DFT results

BeAs$_2$ [No. 15] | HSE06 hybrid DFT | calculated minimum direct band gap 1.078 eV | reciprocal of the direction-averaged inverse hole effective mass 0.216 m_0
C$_3$S$_8$ [No. 2] | PET-OMat-S+D3(BJ) (machine-learned potential) | volume 20 Å3/atom [expt.: volume = 20.98 Å³/atom (diffraction)]
Pd6AlSb [Amm2] | OFR2 (remark: doubtful: it includes the strain energy of another functional's geometry) | E$_f$ -0.5 eV/atom
β1-AlCu$_3$, [111] axis strained by +1%, remaining dimensions unchanged | HSE06 hybrid DFT | average DOS within approximately ±0.2 eV of the Fermi level 0.212 states/eV per atom | avg. Fermi velocity v$_F$ 14.87 10⁵ m/s